Calculated properties

## GaPbRbSe3 (Cmcm, orthorhombic)
r2SCAN+rVV10 results
cell volume per atom: 31 Å³ per atom

## Na2LiP3O9·4H2O (P-1, triclinic)
r²SCAN results
cell volume per atom: 11 Å³ per atom
experimental value: volume = 10.72 Å³/atom (diffraction)

## Cu4GaLa2Sn3 (P-4m2, tetragonal)
r²SCAN results
cell volume per atom: 21 Å³ per atom

## MgRh2V (P4/mmm, tetragonal)
r²SCAN results
cell volume per atom: 14 Å³ per atom

## Ga2Mg2Pt3 (R-3m, rhombohedral)
r²SCAN results
cell volume per atom: 16 Å³ per atom

## AsAuFLa (P4/nmm, tetragonal)
r²SCAN results
cell volume per atom: 19 Å³ per atom

## H4PbSe (Cmcm, orthorhombic)
r2SCAN+rVV10 results
cell volume per atom: 17 Å³ per atom

## C4H12I4PtS2 (P21/c, monoclinic)
r2SCAN+rVV10 results
cell volume per atom: 15 Å³ per atom
experimental value: volume = 16.09 Å³/atom (293 K, diffraction)